[r2SCAN] Co3B (space group I4/mcm), (101)-oriented surface: work function = 4.4 eV
[r2SCAN] Zn3Au2O6 (space group Cccm): magnetization M = 0.0 μB per atom
[r2SCAN+U] Mn8Ca3SrO16 (space group Pm): cell volume per atom = 11 Å^3/atom
[HSE06 with spin-orbit coupling] Hg12Sr3TeS14 (space group C2): offset of the smallest direct gap above the band gap from the HSE06 hybrid functional with spin-orbit interaction = 0.00 eV
[r2SCAN] TlCu4Ni2Se4 (space group C2/m): max. atomic moment = 0.85 μ_B, μ_0M_s = 0.00 T, modulus of the electron spin polarization P(EF) = 0.00 %, energy gain of the FM state over the most stable alternative spin configuration = -21.3 meV per magnetic atom
[r2SCAN] Ba20O21 (space group I4/m): cell volume per atom = 21 Å^3/atom
[r2SCAN+rVV10] LaAg3Sb2S6 (space group R3): incompressibility = 23 GPa
[r2SCAN] Cr2Rb2O7 (space group C2/c): ρ = 3.29 g/cc, decomposition energy ΔEd (compound minus competing phases) = -30 meV atom⁻¹, cohesive energy of the solid = 4.61 eV atom⁻¹; vs measured: Cr2Rb2O7 (triclinic, P-1): density 3.125 g/cm³
[r2SCAN+rVV10] MgRb2Sb4O12 (space group R-3): magnetization M = 0.0 μB per atom
[G₀W₀@r2SCAN] Cd10P2O4S9F4 (space group P-4): calculated Eg (G0W0) = 2.58 eV
[r2SCAN] Dy4O5S (space group P2/m): ρ = 8.05 g/cc, decomposition energy ΔEd (compound minus competing phases) = 76 meV atom⁻¹
[r2SCAN+rVV10] AgZn2AlTe4 (space group I-42m): heat of formation = -0.5 eV atom⁻¹
[r2SCAN] Ga4TaZr (space group Pmmm): heat of formation = -0.4 eV atom⁻¹
[r2SCAN] FeMnVTi (space group F-43m), (100)-oriented surface: surface energy σ = 2.3 J m⁻²
[r2SCAN] Ni6FeSi (space group P4/mmm): heat of formation = -0.3 eV atom⁻¹
[r2SCAN+rVV10] KNaF2 (space group P63/mmc): incompressibility = 45 GPa
[r2SCAN+rVV10] Cd3TeSeS (space group P3m1): magnetization M = 0.0 μB per atom
[r2SCAN] Cd7Mg8AgTe16 (space group P-4), (111)-oriented surface: surface energy σ = 0.4 J m⁻²
[HSE06] Si2O3Se (space group Cm): calculated Eg = 5.0 eV
[r2SCAN] ScMg2SbO6 (space group R-3), (2-1-16)-oriented surface: ionisation energy = 5.8 eV
[HSE06] β-Li3PO4: calculated smallest direct gap = 8.13 eV; vs measured: Li3PO4 (Pnma): optical gap 8.16 eV (single crystal, 293 K, optical absorption edge at K = 100 cm-1)
[r2SCAN] Zr4Mn3Fe3Ni2 (space group P-6m2): average energy of a set of vacancies = 2.36 eV
[G0W0 with spin-orbit coupling] SeO2 (space group P2_12_12_1): calculated Eg = 5.1 eV
[PBEsol] IrRu6WTi4Sc4 (space group Fm-3m), (110)-oriented surface: surface energy σ = 2.4 J m⁻²
[r2SCAN+rVV10] Pb2BF7 (space group P-1): incompressibility = 42 GPa
[r2SCAN+rVV10] Ac2Th2O7 (space group Fd-3m), (111) surface: surface energy σ = 0.9 J m⁻²
[r2SCAN+rVV10] MgLi7Si8O7N9 (space group P1): magnetization M = 0.0 μB per atom
[the study of a defect (r2SCAN, against HSE06's band edges, with one trapped carrier's self-interaction removed)] YAgO2 (space group R-3m), Sr on Y's site: ΔHf of the defect at EF = E_VBM + Eg/2 in its most favorable growth limit = 0.05 eV
[r2SCAN+rVV10] NaSn2O6H3 (space group Cm): incompressibility = 89 GPa
[r2SCAN] Re3Mo4W4Si22 (space group Cm): cell volume per atom = 13 Å^3/atom
[HSE06] Sb2TeSe2 (space group R-3m): calculated Eg = 0.7 eV
[HSE06] GaLiO2 (space group I-42d): cell volume per atom = 11 Å^3/atom; vs measured: GaLiO2 (Pna21): volume 10.75 Å³/atom (diffraction)